Calculated properties

RbYbSe₂ (space group R-3m, No. 166), under biaxial strain of +1% in the (0001) plane by hybrid DFT (HSE06) (remark: doubtful: two programs disagree under PBEsol) => length of lattice vector a 4.192 Å, average nearest-neighbour interatomic distance 2.997 Å, shortest Se–X distance (X in the first shell) 2.852 Å, d_max from Se to its first coordination shell 2.852 Å [measured: unstrained RbYbSe2 (R-3m): a = 4.137, c = 23.643 Å (single crystal, 200 K, single-crystal X-ray diffraction)]
BaMn2Ge2 (space group I4/mmm), spins alternating (110) planes by DFT (PBEsol) => mean density of states in a window of roughly ±0.4 eV centred on EF 1.031 states/eV per atom, largest atomic spin magnetic moment 2.507 μB, total energy relative to the ferromagnetically initialized calculation 207.6 meV per Mn atom [measured: BaMn2Ge2 (I4/mmm): ordered moment 3.66 μB (for Mn, 2 K, neutron powder diffraction)]
Zr₂Ta₂C₃ (space group C2/m, No. 12), +1.5% [001]/[010] shear strain by PET-OMat-S (machine-learned potential) => strain energy per atom 1.405 meV/atom, shear stress 2.161 GPa
Pb4SnSe2Te3 (space group R3m), at 2 GPa by hybrid DFT (HSE06) => calculated smallest valence-to-conduction band gap at the same k-point 0.615 eV
As2SO2 (space group P1), P1 order with 44% unlike pairs by HSE06+D3 => calculated Eg 3.7 eV
V2PdAu (space group P4/mmm) by DFT (r2SCAN) => bulk modulus B 207 GPa
Ag₂CdSiS₂Se₂ (space group C2, No. 5), ε_[010] = -1.6%, uniaxial by DFT (PBEsol) => volume 23 Å³/atom
Mg₃ZnS₄ (space group P-43m, No. 215) by DFT (PBEsol) => volume 22 Å³/atom
coesite (SiO2) (space group C2/c), -1.6% uniaxial strain along [001] by non-SCC DFTB (tight binding) => strain energy per atom 0.984 meV/atom, uniaxial tensile stress (negative in compression) -1.722 GPa
BaMo₂O₄ (space group I4₁/amd, No. 141), with the lattice vectors of CaMo₂O₄ by DFT (PBEsol) => largest atomic spin magnetic moment 1.165 μB
Ag₅SbS₄ (space group C2/m, No. 12), ε_[100] = -2%, uniaxial by SOGGA => volume 19 Å³/atom [measured: unstrained Ag5SbS4 (Cmc21): volume 20.80 Å³/atom (diffraction)]
C₁₄H₂₀CuF₁₂N₂O₂ (space group P2/c, No. 13) by HSE06+D3 => shortest N–X distance (X in the first shell) 1.017 Å, d_max from N to its first coordination shell 1.017 Å
C₁₈H₁₀Cl₂ (space group P-1, No. 2) by rev-vdW-DF2 (remark: doubtful) => electron band mass 4.51 m0
BeHgCuSe₃ (space group Imm2, No. 44) by PBEsol+DMFT => calculated Eg 0.0 eV
Pb2CdSnTe4 (space group F222) by AM05 => mean density of states in a window of roughly ±0.4 eV centred on EF 0.083 states/eV per atom
InAlB2As4 (space group I-42m) by WC (remark: doubtful) => electron band mass 0.23 m0
FeO₂Br (space group C2/m, No. 12), with the lattice vectors of FeO₂I by DFT (PBEsol) => calculated Eg 0.0 eV
Hf₄PbC₂As (space group P-6m2, No. 187) by PET-OMat-S (machine-learned potential) => volume 17 Å³/atom
Cu₂HPSe₄ (space group P1, No. 1) by DFT (r2SCAN) => directional harmonic mean hole mass ⟨1/mh*⟩⁻¹ 0.285 m0
YSiO (space group R-3m, No. 166) by SevenNet-0 (machine-learned potential) => GH 31.91 GPa, Hill-averaged Young's modulus 86.22 GPa, c11 135.4 GPa, c12 78.26 GPa, c13 67.65 GPa, c33 171.0 GPa
ZrScFe₇ (space group Cm, No. 8) by DFT (PBEsol) => volume 13 Å³/atom
ZnNi₂Br₆ (space group P-31m, No. 162), with the lattice vectors of CdNi₂Br₆ by hybrid DFT (HSE06) => calculated Eg 3.6 eV
ScAl₄N₅ (space group Immm, No. 71) by hybrid DFT (HSE06) => photon energy at which the absorption coefficient reaches 10 μm⁻¹ 4.655 eV, reflectivity at 589 nm 16.05 %, index of refraction at 589 nm 2.337, 589 nm extinction coefficient 0.000, index of refraction at 193 nm 2.845, 193 nm extinction coefficient 0.667 [measured: Al0.8Sc0.2N (wurtzite, P63mc): refractive index 2.124 (film, at 1550 nm, in the basal plane, prism coupling)]
CrO (space group P4₂/mmc, No. 131), under biaxial strain of -2.4% in the (001) plane by DFT (PBEsol) => (001) out-of-plane strain 1.915 %